Simulation summary

* trigonal Al2 Nb1 O9 Sr3 in P3̄m1, neutral Sr_Al, 45 atoms per supercell, pure elements as reference: PET-OMat-S (machine-learned potential) E_f 6.55 eV
* FeMnAl2 in P4/mmm: PBEsol+DMFT largest long-lived d-shell local moment in the paramagnetic state 2.363 μ_B, largest instantaneous d-shell moment m_inst 2.815 μ_B
* tetragonal As2 Zn1 in P4₃2₁2, (1 0 0) surface, 8.0 Å thin film: HISS computed band gap E_g 0.89 eV; vs lab value: bulk As2 Zn1 (monoclinic, P21/c): band gap 1.05 eV (exciton optical spectroscopy)
* monoclinic S4 Sn1 Zr1 in C2/c: LDA min. optical phonon freq. at Γ (imag. as negative) 37.80 cm-1
* tetragonal As1 Bi1 La1 Ni2 in P4/nmm: HSE06 computed band gap E_g 0.00 eV
* orthorhombic Mo4 Nb1 Ti1 in Cmmm: PET-OMat-S (machine-learned potential) formation energy -0.13 eV per atom
* tetragonal Cl2 H2 K1 V1 in P4/mmm: HSE06 largest on-site spin moment 1.888 μ_B
* tetragonal Al1 La9 Sn2 in P4/mmm, neutral v_La (site 2 of 4), 24 atoms per supercell, pure elements as reference: r2SCAN+SOC (remark: doubtful: it includes the strain energy of another functional's geometry) E_f 1.16 eV
* rhombohedral Cd1 Hg3 Se3 Te1 in R3m, Bi_Hg, 1 out of 12: r²SCAN unit-cell edge length a 8.918 angstrom, length of lattice vector c 10.98 angstrom, average distance from the impurity site to the 4 nearest atoms 2.891 angstrom, relative variation of the volume per atom 1.910 %
* orthorhombic Co1 Cu1 Ni1 S4 in Imma, neutral Cu_Ni, supercell size: 28 atoms: OFR2 near-Fermi-level density of states (DOS, window half-width ≈ 0.4 eV) 0.479 states/eV per atom
* orthorhombic Eu1 Ir1 Sn2 in Cmcm, (0 1 0) surface, 16.5 Å thin film: HSE06 total magnetic moment per atom 1.76 μB per atom
* orthorhombic Au2 Sb1 Sr2 in Immm, (1 0 0) surface, 11.4 Å thin film: BLYP near-Fermi-level density of states (DOS, window half-width ≈ 0.2 eV) 0.307 states/eV per atom
* monoclinic B1 S9 Zn8 in Cm, closely spaced impurity pair: HSEsol (remark: doubtful: it includes the strain energy of another functional's geometry) energy of the pair relative to the two isolated defects -1.059 eV
* cubic Ba2 Nb1 O6 Ti1 in Fm3̄m, neutral Tiᵢ, supercell size: 40 atoms: r2SCAN+SOC near-Fermi-level density of states (DOS, window half-width ≈ 0.4 eV) 0.239 states/eV per atom
* tetragonal Mo1 Nb3 W4 in P4mm, (1 1 0) surface, 11.2 Å thin film: r2SCAN+D3(BJ)-ATM+SOC near-Fermi-level density of states (DOS, window half-width ≈ 0.2 eV) 0.706 states/eV per atom
* orthorhombic Ca1 O4 Y2 in Cmcm, Sr_Y, 1 out of 8: r2SCAN+D3(BJ) total magnetic moment per cell 1 μ_B, largest on-site spin moment 0.486 μ_B
* monoclinic Al2 Nb1 O8 Ta1 in Cm, neutral Heᵢ, 36 atoms per supercell, pure elements as reference: r2SCAN+rVV10 (remark: doubtful: it includes the strain energy of another functional's geometry) E_f 0.12 eV
* orthorhombic Co4 Ge4 Nb1 Zr2 in Imm2: r²SCAN mean atomic volume 14.4 Å³/atom
* rhombohedral F6 Pd1 Rb1 in R3̄m, (112̄0) surface, 3.9 Å thin film: HSE06 E_vac − E_F 9.83 eV
* orthorhombic Cs2 Li1 Mn1 O4 in Cmc2₁: HSE06 computed max. energy gap near E_F 3.690 eV, computed ε(lowest unoccupied) − ε(highest occupied) 3.690 eV, largest on-site spin moment 1.634 μ_B
* hexagonal Au1 O2 Pd1 in P6₃/mmc, Cu_Au, 1 out of 8: TM near-Fermi-level density of states (DOS, window half-width ≈ 0.4 eV) 0.573 states/eV per atom
* cubic Mg6 O8 Zr1 in Fm3̄m, Se_O (5-fold site), 1 out of 32: r2SCAN+D3(BJ) substitutional energy 4.98 eV
* tetragonal Fe1 Nb1 Ni2 in I4/mmm: r²SCAN near-Fermi-level density of states (DOS, window half-width ≈ 0.4 eV) 0.644 states/eV per atom, spin polarization near the Fermi level -40.66 %, largest on-site spin moment 2.525 μ_B
* rhombohedral Bi1 Cl6 Li2 Rb1 in R3̄, (112̄0) surface, 6.6 Å thin film: HISS (remark: doubtful: the cells may differ in a second way, such as a distortion that only some of them made, so their differences needn't come from the stated change) computed lowest direct band-gap energy E_dir 5.132 eV